DFT results

Q: What does PET-OMat-S (machine-learned potential) give for La2PtS (R-3m)?
A: The average volume per atom is 27.2 Å³ per atom.

Q: What does PET-OMat-S (machine-learned potential) give for ordered Ba0.5Sr0.5NbO3 (Fm-3m) (at 7.5 GPa)?
A: The average volume per atom is 13.4 Å³ per atom.

Q: What does DFT-HSE06 give for Ba2CuZnO4 (P4/mmm)?
A: The average volume per atom is 17.6 Å³ per atom.

Q: What does DFT-r2SCAN give for Ti2Os (P-3m1)?
A: The average volume per atom is 15.3 Å³ per atom.

Task: estimate the SevenNet-l3i5 (machine-learned potential) result for Mg3Sc4Ru (P4/mmm).
Answer: average volume per atom 21.7 Å³ per atom

Task: estimate the WC result for Cu2O3 (Fdd2).
Answer: average volume per atom 9.5 Å³ per atom

Q: What does optPBE-vdW give for Mg2CdZnO4 (P-4m2) (-0.5% uniaxial strain along [001])?
A: The average volume per atom is 13.3 Å³ per atom.

Q: What does DFT-PBEsol give for RbGaBr6 (P1)?
A: The average volume per atom is 38.1 Å³ per atom.

Task: estimate the SevenNet-l3i5 (machine-learned potential) result for TaHfW3 (I4mm).
Answer: average volume per atom 17.6 Å³ per atom

Task: estimate the HISS result for Sc4Bi2AsTe (Cmmm).
Answer: average volume per atom 24.8 Å³ per atom

Q: What does vdW-DF2 give for Nb3W5 (Im-3m)?
A: The average volume per atom is 17.8 Å³ per atom.

Q: What does HISS give for LiAg2Si (Fm-3m)?
A: The average volume per atom is 15.3 Å³ per atom.

Q: What does DFT-HSE06 give for AlB3P2Sb2 (Cmm2) (at 12 GPa)?
A: The average volume per atom is 15.4 Å³ per atom.

Q: What does SevenNet-0 (machine-learned potential) give for ScWF6 (Fm-3m)?
A: The average volume per atom is 18.0 Å³ per atom.

Q: What does rev-vdW-DF2 give for TiTa2Al4 (I4/mmm)?
A: The average volume per atom is 17.1 Å³ per atom.

Task: estimate the DFT-r2SCAN result for BaAg2SiS2Te2 (C2) (+2.4% biaxial strain in the (001) plane).
Answer: average volume per atom 28.7 Å³ per atom

Task: estimate the rMS-RPBEl result for Zr3Rh2AuAl3 (P-62m).
Answer: average volume per atom 17.7 Å³ per atom

When TiCr2 (P63/mmc) is measured, the volume is 14.05 Å³/atom (diffraction).
Q: What does DFT-PBEsol give for C15 TiCr2?
A: The average volume per atom is 13.0 Å³ per atom.

Q: What does DFT-r2SCAN give for BaPt2As (I-42d)?
A: The average volume per atom is 27.6 Å³ per atom.

Q: What does DFT-r2SCAN give for Pb2ZnS3 (Cmcm)?
A: The average volume per atom is 23.7 Å³ per atom.

Q: What does r2SCAN+SOC give for ordered NbW0.25Mo0.75 (P4/mmm)?
A: The average volume per atom is 16.7 Å³ per atom.

Task: estimate the DFT-HSE06 result for Pt8Pd2ZnHg (I4/mmm).
Answer: average volume per atom 15.3 Å³ per atom

Q: What does PET-OMAD-S+D3(BJ) (machine-learned potential) give for InGaAlP3 (C2221)?
A: The average volume per atom is 21.2 Å³ per atom.

Q: What does AM05 give for AlBAs2 (P-4m2) (-0.5% biaxial strain in the (001) plane)?
A: The average volume per atom is 17.9 Å³ per atom.